crystal & symmetry & system & theory & result & measured \\
\hline
Pt & - & - & DFT-PBEsol & stiffness matrix element C44 74.83 GPa; direction-averaged Drude plasma frequency 8.880 eV; ρ_0λ averaged over transport directions 3.432 10⁻¹⁶ Ω m²; Voigt-Reuss-Hill Poisson ratio ν_VRH 0.396; longitudinal wave velocity of the polycrystalline aggregate 4.171 km s⁻¹; polycrystalline transverse sound velocity 1.735 km s⁻¹ & C44 76.5 GPa (fcc), plasma energy 5.15 eV (fcc, optical), Poisson's ratio 0.38 (293 K), longitudinal speed of sound 4080 m/s (fcc, 293 K), transverse speed of sound 1.713 km/s (298 K, quasi-isotropic) \\
NiAs-type ScTe & P63/mmc & - & SevenNet-0 (machine-learned potential) & stiffness matrix element C44 42.62 GPa; Voigt-Reuss-Hill Poisson ratio ν_VRH 0.336; longitudinal wave velocity of the polycrystalline aggregate 4.146 km s⁻¹; polycrystalline transverse sound velocity 2.063 km s⁻¹; Debye temperature (elastic) 233.8 K & - \\
As2In3N & I-4m2 & - & PET-OMAD-S (machine-learned potential) & stiffness matrix element C44 35.11 GPa; Voigt-Reuss-Hill Poisson ratio ν_VRH 0.323; empirical-model Hv 4.321 GPa; longitudinal wave velocity of the polycrystalline aggregate 4.262 km s⁻¹; polycrystalline transverse sound velocity 2.178 km s⁻¹; Debye temperature (elastic) 254.3 K & - \\
Ga2AlP2As & I-4m2 & - & PET-OMAD-S (machine-learned potential) & stiffness matrix element C44 55.61 GPa; Voigt-Reuss-Hill Poisson ratio ν_VRH 0.263; empirical-model Hv 6.351 GPa; longitudinal wave velocity of the polycrystalline aggregate 5.728 km s⁻¹; polycrystalline transverse sound velocity 3.248 km s⁻¹; Debye temperature (elastic) 389.4 K & - \\
Al2GaN4Sc & P-42m & - & MACE-MPA-0 (machine-learned potential) & stiffness matrix element C44 119.0 GPa; Voigt-Reuss-Hill Poisson ratio ν_VRH 0.291; longitudinal wave velocity of the polycrystalline aggregate 8.530 km s⁻¹; polycrystalline transverse sound velocity 4.630 km s⁻¹; Debye temperature (elastic) 674.8 K & - \\
AuAg2In & P-3m1 & - & PET-OMAD-S (machine-learned potential) & stiffness matrix element C44 43.77 GPa; Voigt-Reuss-Hill Poisson ratio ν_VRH 0.366; longitudinal wave velocity of the polycrystalline aggregate 3.453 km s⁻¹; polycrystalline transverse sound velocity 1.586 km s⁻¹; Debye temperature (elastic) 202.5 K & - \\
AlB2-type ScB2 & P6/mmm & - & PET-OMAD-S (machine-learned potential) & stiffness matrix element C44 169.7 GPa; maximum phonon frequency at Γ (simulation cell) 766.4 1/cm; Voigt-Reuss-Hill Poisson ratio ν_VRH 0.120; longitudinal wave velocity of the polycrystalline aggregate 10.58 km s⁻¹; polycrystalline transverse sound velocity 6.951 km s⁻¹; Debye temperature (elastic) 1058 K & Debye temperature 1020 K (AlB2 type) \\
Mo3N4W & P-6m2 & - & MACE-MPA-0 (machine-learned potential) & stiffness matrix element C44 195.0 GPa; Voigt-Reuss-Hill Poisson ratio ν_VRH 0.289; longitudinal wave velocity of the polycrystalline aggregate 8.026 km s⁻¹; polycrystalline transverse sound velocity 4.370 km s⁻¹; Debye temperature (elastic) 675.0 K & - \\
CaTl3 & Pm-3m & - & DFT-PBEsol & stiffness matrix element C44 21.46 GPa; Voigt-Reuss-Hill Poisson ratio ν_VRH 0.323; longitudinal wave velocity of the polycrystalline aggregate 2.473 km s⁻¹; polycrystalline transverse sound velocity 1.264 km s⁻¹; Debye temperature (elastic) 140.8 K & - \\
MoP & P-6m2 & external pressure of 2 GPa & PET-OMAD-S (machine-learned potential) & stiffness matrix element C44 167.8 GPa; Voigt-Reuss-Hill Poisson ratio ν_VRH 0.283; longitudinal wave velocity of the polycrystalline aggregate 7.106 km s⁻¹; polycrystalline transverse sound velocity 3.911 km s⁻¹; Debye temperature (elastic) 539.2 K & MoP (hexagonal WC-type, P-6m2) at ambient pressure: Debye temperature 573 K (single crystal, calorimetric, specific heat) \\
S4SnTi & I-4 & - & PET-OMAD-S (machine-learned potential) & stiffness matrix element C44 13.13 GPa; Voigt-Reuss-Hill Poisson ratio ν_VRH 0.228; longitudinal wave velocity of the polycrystalline aggregate 2.785 km s⁻¹; polycrystalline transverse sound velocity 1.653 km s⁻¹; Debye temperature (elastic) 184.8 K & - \\
C2MoNbTa & R3m & - & PET-OMat-S (machine-learned potential) & stiffness matrix element C44 105.1 GPa; Voigt-Reuss-Hill Poisson ratio ν_VRH 0.298; longitudinal wave velocity of the polycrystalline aggregate 6.424 km s⁻¹; polycrystalline transverse sound velocity 3.444 km s⁻¹; Debye temperature (elastic) 492.8 K & - \\
GaN2Y & P-4m2 & - & PET-MAD-S 1.6 (machine-learned potential) & stiffness matrix element C44 48.93 GPa; Voigt-Reuss-Hill Poisson ratio ν_VRH 0.361; longitudinal wave velocity of the polycrystalline aggregate 6.088 km s⁻¹; polycrystalline transverse sound velocity 2.843 km s⁻¹; Debye temperature (elastic) 390.3 K & - \\
Co2Si2Zr & I4/mmm & external pressure of 20 GPa & PET-OMAD-S (machine-learned potential) & stiffness matrix element C44 150.3 GPa; Voigt-Reuss-Hill Poisson ratio ν_VRH 0.284; longitudinal wave velocity of the polycrystalline aggregate 7.832 km s⁻¹; polycrystalline transverse sound velocity 4.303 km s⁻¹; Debye temperature (elastic) 623.5 K & - \\
AgCu2Ti & I-4m2 & - & PET-OMat-S (machine-learned potential) & stiffness matrix element C44 74.41 GPa; Voigt-Reuss-Hill Poisson ratio ν_VRH 0.386; longitudinal wave velocity of the polycrystalline aggregate 4.539 km s⁻¹; polycrystalline transverse sound velocity 1.958 km s⁻¹; Debye temperature (elastic) 270.1 K & - \\
AlC2Nb & P3m1 & - & DFT-PBEsol & stiffness matrix element C44 103.3 GPa; Voigt-Reuss-Hill Poisson ratio ν_VRH 0.338; longitudinal wave velocity of the polycrystalline aggregate 7.619 km s⁻¹; polycrystalline transverse sound velocity 3.770 km s⁻¹; Debye temperature (elastic) 546.6 K & - \\